Within SevenNet-l3i5 (machine-learned potential), FeCoPt3Ni3 (P-4m2) is found to have a c44 of 117.5 GPa.
VNbO₄ (P4̄2₁m) (lattice fixed to that of TaNbO₄) was studied in LAK, where its magnetic moment equals 0.33 μ_B/atom.
Within PET-OMat-S (machine-learned potential), RhAl3 (Pm-3m) (+1% uniaxial strain along [111]) (remark: without LO-TO splitting) is found to have a top zone-centre optical mode of 358 cm⁻¹.
Within GLLB-SC, YScGaN3 (P3m1) (+1.5% biaxial strain in the (0001) plane) is found to have a computed direct band gap of 3.121 eV.
Bi₂InGaO₆ (P6̄m2) was studied in HSE06@PBE, where its computed direct band gap equals 3.130 eV.
Within PBEsol, monoclinic GaAlO3 (C2/m) is found to have a shortest bond length from Al to its first coordination sphere of 1.857 Å and a maximum first-shell Al–neighbour separation r_max of 2.006 Å.
PtReSe4 (P3m1) was studied in TPSS, where its magnetic moment equals 0.15 μ_B/atom.
CoBi₂GeO₆ (R3) was studied in PET-OMat-S (machine-learned potential), where its volume per atom equals 12.7 Å³ per atom.
HfWMoC₂ (R3m) was studied in PET-OMat-S (machine-learned potential), where its enthalpy of formation equals -0.27 eV/atom.
In₂B₂N₃P (Amm2) was studied in r2SCAN, where its density of electronic states g(E) within roughly 0.2 eV on either side of the Fermi level equals 0.368 states/eV per atom.
Within SevenNet-0 (machine-learned potential), B20 FeSi (uniaxial strain ∥ [111]: -4.5%) is found to have a volume per atom of 10.9 Å³ per atom.
SnO2 (R32) was studied in rigid-ion Morse (force field), where its c44 equals 11.35 GPa, its Poisson's ratio (Voigt–Reuss–Hill average) equals 0.387, its vL (polycrystal) equals 3.727 km/s, its polycrystalline shear wave velocity equals 1.601 km/s and its ΘD (elastic) equals 175.3 K. In the lab, SnO2 (P42/mnm) shows a Poisson's ratio of 0.29 (single crystal, Voigt-Reuss-Hill average of ultrasonic elastic constants) and a Debye temperature of 570 K. In the lab, SnO2 (cassiterite, P42/mnm) shows a longitudinal speed of sound of 6.95 km/s. In the lab, SnO2 (rutile, P42/mnm) shows a transverse speed of sound of 3.84 km/s.
Within rev-vdW-DF2, VNbSe₂S₂ (P3m1) is found to have a ρ of 5.225 g/cc, an average nearest-neighbor distance ⟨dNN⟩ of 2.460 Å, a lattice constant a of 3.341 Å, a lattice constant c of 12.03 Å and a mean bond length between the Nb site and its 6 nearest neighbours of 2.534 Å.
Within WC, bcc Fe is found to have a magnetic moment of 2.06 μ_B/atom. As measured, it has a saturation moment per atom of 2.2 μB (bcc).
Within PBE, Mn₃Co₂Si₃ (Cmcm) is found to have a volume per atom of 11.3 Å³ per atom.
Within PBEsol+D3(BJ), Cs2SiSe3 (C2/m) is found to have a computed energy band gap of 2.11 eV.
Within PBE, SrCaRu2O6 (I-42m) (-2.4% biaxial strain in the (001) plane) is found to have a magnetic moment of 0.38 μ_B/atom.
Within PBE+U, Eu3Ni6Au2 (Im-3m) is found to have a largest on-site spin moment of 6.760 Bohr magnetons.
Within PBEsol, RhPtO₄ (Cmmm) (uniaxial strain ∥ [010]: -0.75%) (remark: doubtful: the average over energy may be far from the value at the Fermi level itself, and can even change the other way) is found to have a density of electronic states g(E) within roughly 0.2 eV on either side of the Fermi level of 0.651 states/eV per atom.
Within AM05, Sr₂HfFeO₆ (Fm3̄m) (remark: doubtful: it includes the strain energy of another functional's geometry) is found to have an enthalpy of formation of -2.63 eV/atom.
CaPbZrTiO₆ (Aem2) was studied in PBEsol, where its volume per atom equals 13.1 Å³ per atom.
Mn₂CdZn (P4/mmm) was studied in PET-OMat-S (machine-learned potential), where its lowest zone-center optical phonon frequency (negative if imaginary) equals 98.84 cm⁻¹.
Within LDA, Ca2MnNiO6 (P4/mmm) is found to have a density of electronic states g(E) within roughly 0.2 eV on either side of the Fermi level of 0.752 states/eV per atom, an electron spin polarization in an energy window around EF of 58.70 % and a largest on-site spin moment of 1.997 Bohr magnetons.
Within GW (G₀W₀@PBE), GeSi5 (P3m1) (at 1 GPa) is found to have a computed direct band gap of 1.928 eV.